Q: What does LDA give for Sn2GeSi [R3m] (-1% uniaxial strain along [0001]) (remark: doubtful)?
A: The mean Fermi velocity is 4.570 10⁵ m/s.

Q: What does WC give for manganese(II) telluride [P63/mmc] (under biaxial strain of +3% in the (11-20) plane)?
A: The mean Fermi velocity is 3.265 10⁵ m/s and the largest spin moment on one atom is 3.885 μB.
Experiment gives MnTe (P63/mmc) an ordered moment of 4.62 μB (for Mn, at 2 K, by neutron diffraction, on a single crystal).

Task: estimate the PBE result for MgRuP2 [R3m] (on the lattice of CdRuP2).
Answer: mean Fermi velocity 3.165 10⁵ m/s

Q: What does LDA give for SnPdAg2 [P3m1] (same cell size and shape as Ag2CuSn) (remark: doubtful)?
A: The mean Fermi velocity is 8.195 10⁵ m/s.

Task: estimate the PBEsol result for MnS [P63/mmc] (remark: not the ground state; doubtful).
Answer: mean Fermi velocity 3.439 10⁵ m/s

Task: estimate the PW91 result for hcp cobalt (remark: doubtful).
Answer: mean Fermi velocity 3.340 10⁵ m/s

Q: What does PBE give for SnHgAl2 [Cm] (remark: doubtful)?
A: The mean Fermi velocity is 10.12 10⁵ m/s.

Task: estimate the PBE result for BiAg2Li [Fm-3m] (same cell size and shape as LiAg2Sb).
Answer: mean Fermi velocity 8.261 10⁵ m/s

Task: estimate the r2SCAN result for TaGe [Fm-3m] (remark: doubtful).
Answer: mean Fermi velocity 6.308 10⁵ m/s

Q: What does LAK give for europium(II) oxide [Fm-3m]?
A: The mean Fermi velocity is 1.368 10⁵ m/s and the largest spin moment on one atom is 6.475 μB.
When it is measured, the ordered moment is 6.9 μB (rock salt, for Eu).

Task: estimate the PBE result for Heusler InCo2Fe [Fm-3m] (uniaxial [111] strain of +2%, laterally clamped).
Answer: mean Fermi velocity 5.203 10⁵ m/s and largest spin moment on one atom 2.879 μB

Task: estimate the PBE result for alpha′-InAg3 [Pm-3m] (at 15 gigapascals).
Answer: mean Fermi velocity 12.76 10⁵ m/s

Q: What does PBEsol give for NbCrN2 [P-6m2]?
A: The mean Fermi velocity is 2.389 10⁵ m/s and the largest spin moment on one atom is 0.573 μB.

Q: What does vdW-DF give for AuAg [Pm-3m] (remark: doubtful)?
A: The mean Fermi velocity is 11.96 10⁵ m/s and the energy relative to the CuPt type structure is 6.31 meV/atom.

Task: estimate the PBEsol result for Ru2CrSi [Fm-3m] (remark: not the ground state).
Answer: mean Fermi velocity 1.290 10⁵ m/s and largest spin moment on one atom 1.978 μB

Task: estimate the PBE result for cubic Heusler GaMn3 (under biaxial strain of +1% in the (001) plane) (remark: not the ground state).
Answer: mean Fermi velocity 1.501 10⁵ m/s, largest spin moment on one atom 1.328 μB, energy relative to the unstrained cell 0.400 meV/atom and mean in-plane stress, positive in tension 0.871 GPa
Experimentally, unstrained GaMn3 (I4/mmm) has an ordered moment of 2 μB (powder, for Mn, neutron diffraction).